Crystal & Space group & System & lab value & Method & Remark & Result \\
\hline
tetragonal AgCrF3 & I4/mcm, No. 140 & AFM, alternating (101) planes & - & PBE+U & - & density of states within about 0.2 eV of the Fermi level 0.268 states/eV per atom; spin polarisation near the Fermi level -81.70 %; largest spin moment on one atom 3.568 μB \\
GeS2 & P42/nmc & -4.5% biaxial strain in the (001) plane & - & HSE06@PBE & - & calculated smallest direct gap 2.747 eV \\
In2BAsSb2 & P3m1 & - & - & PBE & without LO-TO splitting & highest zone-center phonon 569 cm⁻¹ \\
tetragonal CoNi2RuSi8 & P4mm, No. 99 & - & - & PET-OMat-S (machine-learned potential) & - & formation energy -0.38 eV per atom \\
rhombohedral ordered Cs1.5Rb0.5LiInF6 & R3m, No. 160 & - & - & r2SCAN & - & volume 16.5 Å³ per atom \\
rhombohedral Mo3Ti & R-3m, No. 166 & - & - & EAM (force field) & - & bulk modulus 213 GPa \\
rhombohedral ordered AlAs0.25Sb0.75 & R3m, No. 160 & - & - & PBEsol & without LO-TO splitting & highest zone-center phonon 353 cm⁻¹ \\
WMoO6 & P4/mmm & - & - & r2SCAN & - & volume 13.7 Å³ per atom \\
InScO3 & P3m1 & +1.2% biaxial strain in the (11-20) plane & - & PBEsol & - & energy relative to the unstrained cell 1.916 meV/atom; mean in-plane stress, positive in tension 2.338 GPa \\
MnSO4 & Cmcm & +1.5% biaxial strain in the (100) plane & - & HSE03 & - & calculated band gap 4.70 eV \\
Pd2Si & P-62m & at 2.5 GPa & - & PBEsol & without LO-TO splitting & highest zone-center phonon 377 cm⁻¹ \\
NiAs-type TiTe & P63/mmc & - & volume 20.34 Å³/atom (diffraction) & PET-OMAD-S (machine-learned potential) & - & volume 20.5 Å³ per atom \\